Calculated properties

| crystal | symmetry | method | remark | ΔEf [eV/atom] | lab value |
|---|---|---|---|---|---|
| LaAuCdSb2 | P3m1, #156 | PET-MAD-S 1.6 (machine-learned potential) | - | -0.71 | - |
| CaBePH | P3m1, #156 | r2SCAN meta-GGA | - | -0.89 | - |
| Li6S2Se | I4/mmm | DFT-LDA | - | -1.46 | - |
| Ir2As2TeSe | P2_1, #4 | vdW-DF2 | - | -0.32 | - |
| Ru3P2 | P-3m1 | MACE-MPA-0 (machine-learned potential) | - | -0.49 | - |
| PbSi3C3Sn | Pm, #6 | rSCAN | doubtful: it includes the strain energy of another functional's geometry | 0.51 | - |
| MnAl2S2Se2 | P1, #1 | PET-OMat-S (machine-learned potential) | - | -0.86 | - |
| BeCdSi2P4 | I-4 | r2SCAN meta-GGA | - | -0.32 | - |
| In4GeBi2S | I-42m, #121 | SevenNet-l3i5 (machine-learned potential) | - | -0.07 | - |
| W2TaMo3 | P2/m, #10 | DFT (PBEsol) | - | -0.07 | - |
| inverse Heusler Fe2CoGa | - | AM05 | - | -0.19 | - |
| AgHg2InS4 | Cm, #8 | PBEsol+D3(BJ) | doubtful: it includes the strain energy of another functional's geometry | -0.31 | - |
| In3GaAs2Sb2 | Cm, #8 | PET-OMat-S+D3(BJ) (machine-learned potential) | - | -0.11 | - |
| α2-trititanium aluminide | - | r2SCAN meta-GGA | - | -0.31 | formation enthalpy -0.26 eV/atom |
| BaYPd2Al4 | Amm2, #38 | r2SCAN meta-GGA | - | -0.65 | - |
| FrLiHgS2 | I-4m2, #119 | r2SCAN meta-GGA | - | -1.04 | - |
| NbRuAs | F-43m | DFT (PBEsol) | - | -0.48 | - |
| ZnC4H4O4 | C2 | MACE-MPA-0 (machine-learned potential) | - | -0.93 | - |
| Fe2NiRu5 | I4/mmm, #139 | r²SCAN+rVV10 | - | 0.32 | - |
| CuAgHgSnSe4 | I-4 | DFT (PBEsol) | - | -0.23 | - |
| Sc3Mn2Zn | P4/mmm, #123 | HSE06 hybrid DFT | doubtful | -0.17 | - |
| Mg6AlGe | P4/mmm, #123 | LAK | - | 0.00 | - |
| HfW2S2Se4 | P3m1, #156 | DFT-LDA | doubtful: it includes the strain energy of another functional's geometry | -0.73 | - |
| Hf2In2N | R-3m | r²SCAN+D3(BJ)-ATM | - | -0.92 | - |